With PBE, we obtain for alpha-Ta (-1% equibiaxial strain in (001)) a density of states within about 0.2 eV of the Fermi level of 1.344 states/eV per atom, a mean Fermi velocity of 5.898 10⁵ m/s, a Drude plasma energy (mean over directions) of 8.784 eV, a Drude plasma energy (in the basal plane) of 8.857 eV, a Drude plasma energy (along c) of 8.636 eV and a resistivity times mean free path, ρλ (mean over directions) of 4.261 10⁻¹⁶ Ω m². Measurements on unstrained Ta (Im-3m) find a plasma energy of 7.2 eV (295 K, Drude fit) and a plasma energy of 6.2 eV.
With PBEsol, we obtain for ZrTa3C4 in Pmmm, orthorhombic a density of states within about 0.2 eV of the Fermi level of 0.319 states/eV per atom, a shear modulus (Hill average) of 222.3 GPa, a Young's modulus (Hill average) of 540.5 GPa, a Poisson's ratio (Hill average) of 0.215, a longitudinal speed of sound in a polycrystal of 7.007 km/s and a transverse speed of sound in a polycrystal of 4.220 km/s.
Calculations on rock-salt HfN in Fm-3m, cubic (at 10 gigapascals) with PBEsol yield a density of states within about 0.2 eV of the Fermi level of 0.289 states/eV per atom, a mean Fermi velocity of 11.38 10⁵ m/s, a Drude plasma energy (mean over directions) of 9.548 eV and a resistivity times mean free path, ρλ (mean over directions) of 6.361 10⁻¹⁶ Ω m². Experiment gives HfN (Fm-3m) a plasma energy of 7.3 eV (film, 295 K, Drude-Lorentz fit to published optical spectra).
Calculations on PdTe2 in P-3m1 (at 3 GPa) with WC+SOC yield a density of states within about 0.2 eV of the Fermi level of 0.484 states/eV per atom and a mean Fermi velocity of 6.742 10⁵ m/s.